Calculated properties

[PBE0@PBE] wurtzite CdS in P63mc, (10-10) surface, 3.6 Å film: theoretical VBM–CBM gap = 3.65 eV; vs experimental value: bulk CdS (P63mc): band gap = 2.58 eV (at 1.3 K)
[HSE06@PBE] NaLiTaNbO6 in C2: theoretical VBM–CBM gap = 5.94 eV
[HSEsol] Al2In2PAs3 in Pm: theoretical VBM–CBM gap = 1.73 eV
[PBEsol] 3R-moly disulfide: theoretical VBM–CBM gap = 0.84 eV
[r2SCAN] TaWMoSi6 in Fmm2: theoretical VBM–CBM gap = 0.00 eV
[PBEsol] ZrWSi in Ima2: theoretical VBM–CBM gap = 0.00 eV
[PBE0@PBE] ordered GaAs₀.₈Sb₀.₂ in Imm2, #44: theoretical VBM–CBM gap = 1.31 eV
[HSE06@PBE] HfZrO4 in P21/m, (010) surface, 3.6 Å film: theoretical VBM–CBM gap = 5.44 eV
[SCAN] galena (lead monosulfide) in Fm3̄m, #225, (110) slab, 6.4 Å thick film: theoretical VBM–CBM gap = 0.00 eV; vs experimental value: bulk PbS (Fm-3m): band gap = 0.41 eV (direct)
[PBE] O₅TaV in P2₁/m, #11: theoretical VBM–CBM gap = 1.61 eV
[PBEsol] L10 PdPt in P4/mmm, (101) surface, 6.7 Å film: theoretical VBM–CBM gap = 0.00 eV
[HSE06@PBE] CdHg₃Mg₂Te₆ in C2, #5: theoretical VBM–CBM gap = 1.05 eV
[RPBE] Cu₅Ni in C2/m, #12: theoretical VBM–CBM gap = 0.00 eV
[HSE06@PBE] GaSBr in Pmmn, sheet, 2 layers: theoretical VBM–CBM gap = 2.24 eV
[HSE06@PBE] zinc monosulfide, thin (101̄0)-oriented layer, ~10 Å thick, outermost S replaced by Se: theoretical VBM–CBM gap = 2.76 eV
[HSE06@PBE] ordered Al₀.₂₅Ga₀.₇₅As in Cm, #8, (010) slab, 4.0 Å thick film: theoretical VBM–CBM gap = 2.52 eV; vs experimental value: Al0.25Ga0.75As (alloy, F-43m): band gap = 1.81 eV (film, 300 K, direct, reflectivity)
[HSE06@PBE] delta-gallium monoselenide: theoretical VBM–CBM gap = 1.69 eV; vs experimental value: GaSe (P63mc): band gap = 3.0 eV (film, 2 layers, 77 K, scanning tunnelling spectroscopy)
[revTPSS] Cd₂MgSeTe₂ in P3m1, #156: theoretical VBM–CBM gap = 1.09 eV
[PBE] ordered Mg₀.₅Zn₀.₅O in P3m1, #156, (112̄0) slab, 6.6 Å thick film: theoretical VBM–CBM gap = 2.06 eV; vs experimental value: Mg0.5Zn0.5O (alloy): band gap = 4.5 eV (film)
[PBE] Bi₂NiPd in P3̄m1, #164, (101̄0) slab, 7.4 Å thick film: theoretical VBM–CBM gap = 0.00 eV
[PBE+D3(BJ)] ZnGeBr6 in R3, sheet, 3 layers: theoretical VBM–CBM gap = 1.36 eV
[PBE] indium metal, thin (111)-oriented layer, ~10 Å thick, outermost In replaced by Sr: theoretical VBM–CBM gap = 0.00 eV
[PBE] indium monoarsenide, thin (110)-oriented layer, ~13 Å thick, outermost As replaced by P: theoretical VBM–CBM gap = 0.59 eV
[HSE06@PBE] zinc-blende aluminum monophosphide in F4̄3m, #216, (110) slab, 15.5 Å thick film: theoretical VBM–CBM gap = 1.93 eV; vs experimental value: bulk AlP (zincblende, F-43m): band gap = 2.45 eV (298 K, indirect)
[HSE06@PBE] AlBNP in R3m, #160, (112̄0) slab, 4.7 Å thick film: theoretical VBM–CBM gap = 1.39 eV
[PBEsol] As₂Ga₆In₆PSb₉ in P1, #1: theoretical VBM–CBM gap = 0.00 eV
[HSE06@PBE] germanium disulphide in P4₂/nmc, #137, two-dimensional structure, 2L: theoretical VBM–CBM gap = 2.35 eV; vs experimental value: bulk GeS2 (phase not stated): band gap = 3.4 eV
[PBE] BaHf₂O₆Sr in Cmcm, #63: theoretical VBM–CBM gap = 3.81 eV
[PBEsol] wurtzite ZnSe in P63mc, (10-10) surface, 3.4 Å film: theoretical VBM–CBM gap = 2.29 eV; vs experimental value: bulk ZnSe (wurtzite, P63mc): band gap = 2.8 eV (0 K, direct)
[PBE+D3] Bi₃SbSeTe₅ in Cm, #8, (010) slab, 4.3 Å thick film: theoretical VBM–CBM gap = 1.47 eV
[HSE06@PBE] silicon dicarbide in P3̄m1, #164, (112̄0) slab, 4.4 Å thick film (remark: doubtful: the step to a band edge, which was taken from another method's bands, may not hold here): theoretical VBM–CBM gap = 0.95 eV
[HSE06] Sb2S3 in R-3m, sheet, 3 layers: theoretical VBM–CBM gap = 0.73 eV; vs experimental value: bulk Sb2S3 (Pnma): band gap = 1.7 eV (0 K)